Simulation summary

According to HISS, TiMoReS<sub>6</sub> in Cm (at 4.5 GPa) has a calculated band gap of 0.00 eV.

According to r2SCAN+rVV10, Co2Pt3Cu in P4/mmm has a calculated band gap of 0.00 eV.

At the revTPSS level, TiNbWAl in P4mm shows a calculated band gap of 0.00 eV.

At the GGA-PBEsol level, HfCu2 in P6/mmm (+1.5% biaxial strain in the (0001) plane) shows a calculated band gap of 0.00 eV.

According to HSE, Sc<sub>2</sub>HfCo<sub>3</sub> in P4/mmm has a calculated band gap of 0.00 eV.

According to M06-SX, YPb<sub>2</sub>BiO<sub>6</sub> in C2/m has a calculated band gap of 3.17 eV.

According to r2SCAN+SOC, WRuRhPt in Pmmm has a calculated band gap of 0.00 eV.

In experiments on PtS (P42/mmc), the optical gap is 0.8 eV (298 K). At the HSE level, PtS (platinum monosulfide) in P4<sub>2</sub>/m shows a calculated band gap of 1.27 eV.

According to DD-r2SCANH, SrBaAsCl in R3m has a calculated band gap of 2.35 eV.

At the LDA level, HfOsIrAl in F-43m shows a calculated band gap of 0.26 eV.

At the HSE level, BaMg<sub>2</sub>O<sub>3</sub> in Immm (-1.5% biaxial strain in the (010) plane) shows a calculated band gap of 4.72 eV.

According to HISS, Ti<sub>2</sub>Li in I4/mmm (on the lattice of Ti2Ag) has a calculated band gap of 0.00 eV.

According to GW (G0W0 from r2SCAN), ordered Mg<sub>0.5</sub>Hg<sub>0.5</sub>S in Pmc2<sub>1</sub> has a calculated band gap of 2.42 eV.

At the GGA-PBEsol level, Pt6Ag2B in Fm-3m shows a calculated band gap of 0.00 eV.

When AgCNS (C2/c) is measured, the band gap is 3.4 eV (powder, nanostructure, diffuse reflectance). At the M06-SX level, AgCNS in Pnnm shows a calculated band gap of 3.64 eV.

As measured, unstrained MgSiO3 (enstatite, Pbca) has a band gap of 8.8 eV (300 K, normal-incidence specular reflectance). According to LAK, MgSiO<sub>3</sub> (magnesium metasilicate) in C2/m (+1.6% biaxial strain in the (001) plane) has a calculated band gap of 5.49 eV.